Simulation summary

crystal & space group & case & method & atomic volume [A^3/atom] & observed \\
\hline
GaAlSb2 & P3m1 & - & DFT (PBE) & 30 & - \\
B11 CuTi & - & pressure: 12 GPa & DFT (PBEsol) & 13 & CuTi (P4/nmm) at ambient pressure: volume = 14.22 Å³/atom (diffraction) \\
Zr & Fm-3m & - & PET-MAD-S 1.6 (machine-learned potential) & 24 & Zr (Im-3m): volume = 23.72 Å³/atom (diffraction) \\
hexagonal K3Sb & - & - & revPBE & 46 & volume = 42.02 Å³/atom (diffraction) \\
Ag7Co2Nd & I4/mmm & - & DFT (PBE) & 20 & - \\
S & Pm-3m & - & SCAN & 17 & S (Fddd): volume = 25.52 Å³/atom (diffraction) \\
Mn2CaSb2 & P-3m1 & pressure: 2 GPa & DFT (r2SCAN) & 25 & - \\
SiO2 & Pna2_1 & uniaxial strain ε = -1.5% along [001] & Tersoff (force field) & 16 & unstrained SiO2 (P3221): volume = 12.56 Å³/atom (diffraction) \\